At the rMS-RPBEl level, trigonal W2VSnSe8 [P3m1, No. 156] shows a density of states within about 0.4 eV of the Fermi level of 0.425 states/eV per atom, a spin polarisation near the Fermi level of 30.37 % and a largest spin moment on one atom of 1.442 μB.
At the r²SCAN level, Mn2W5 [C2/m] shows a mean distance from the Mn site to its 8 nearest neighbours of 2.692 Å.
At the HSE06+D3 level, N [P42/mnm] shows a calculated smallest direct gap of 9.374 eV and a hole mass (harmonic mean over directions) of 5.133 m_e. Measurements on N2 (Pa-3) find an optical gap of 8.5 eV (film, 6 K, VUV absorption).
According to r²SCAN+D3(BJ), triclinic C12H12N2Te2 [P-1, No. 2] (at 2 gigapascals) has a volume of 10.0 Å³/atom. As measured, C12H12N2Te2 (P-1) at ambient pressure has a volume of 11.63 Å³/atom (93 K, diffraction).
At the r²SCAN+rVV10 level, PbH4 [C2/c] (at 2 GPa) (remark: doubtful) shows a hole mass (harmonic mean over directions) of 0.898 m_e.
At the HSE06+D3(BJ) level, monoclinic TiTa2NbS8 [P2/m, No. 10] (shear strain of +3.6% between the [100] and [001] directions) shows a density of states within about 0.4 eV of the Fermi level of 0.348 states/eV per atom, an energy relative to the unstrained cell of 2.268 meV/atom and a shear stress of 1.119 GPa.
At the r²SCANh level, PbCdSe2 [Amm2] (remark: doubtful: the step to a band edge, which was taken from another method's bands, may not hold here) shows a calculated band gap of 0.18 eV.
According to B3PW91, In5AlGa2PAs7 [Pm] (-4.5% biaxial strain in the (100) plane, other dimensions held) has a calculated band gap of 1.40 eV.